1. CaY2Se4 (P2/m, no. 10), Bi substituting for Se (4-fold site), 1/16 substitution: HSE06 calculated width of the largest electronic gap close to E_F 0.687 eV, calculated energy of the lowest unoccupied state relative to the highest occupied state 0.687 eV, total spin moment per cell 1 μB, highest spin moment of any atom 0.412 μB
2. InGa6Sb7 (P1), neutral Sb vacancy (site 5 of 7), 28-atom cell: r2SCAN calculated width of the largest electronic gap close to E_F 0.227 eV, calculated energy of the lowest unoccupied state relative to the highest occupied state 0.000 eV
3. chalcopyrite copper indium diselenide, Li substituting for In, 1/10 substitution: r2SCAN calculated width of the largest electronic gap close to E_F 0.282 eV, calculated energy of the lowest unoccupied state relative to the highest occupied state 0.000 eV [observed: CuInSe2 (chalcopyrite, I-42d): band gap = 1.05 eV (p-type)]
4. α-tin monosulfide (Pnma, no. 62), As substituting for S, 1/16 substitution: HSE06 calculated width of the largest electronic gap close to E_F 0.907 eV, calculated energy of the lowest unoccupied state relative to the highest occupied state 0.000 eV [observed: undoped SnS (orthorhombic, Pnma): band gap = 1.08 eV]
5. AgNCO (Cmcm, no. 63), neutral vacant N site, 32-site supercell: DD-r²SCANH calculated width of the largest electronic gap close to E_F 2.196 eV, calculated energy of the lowest unoccupied state relative to the highest occupied state 1.659 eV, total spin moment per cell 1 μB, highest spin moment of any atom 0.173 μB [observed: undoped AgNCO (Cmcm): optical gap = 4.0 eV (optical)]
6. monoclinic indium germanate, Mo substituting for In, 1/6 substitution: CAM-B3LYP (remark: doubtful) calculated width of the largest electronic gap close to E_F 4.485 eV [observed: undoped In2Ge2O7 (C2/m): band gap = 4.43 eV]
7. MgBeZnTe3 (P3m1, no. 156), neutral vacant Te site (next to 3 Be and 1 Zn), 24-site supercell: PBE0-1/3 calculated width of the largest electronic gap close to E_F 3.010 eV, calculated energy of the lowest unoccupied state relative to the highest occupied state 3.010 eV
8. Al2TaNbO8 (Cm, no. 8), neutral vacant O site (site 6 of 8), 36-site supercell: HSE06 calculated width of the largest electronic gap close to E_F 3.385 eV, calculated energy of the lowest unoccupied state relative to the highest occupied state 2.176 eV, total spin moment per cell 2 μB, highest spin moment of any atom 0.537 μB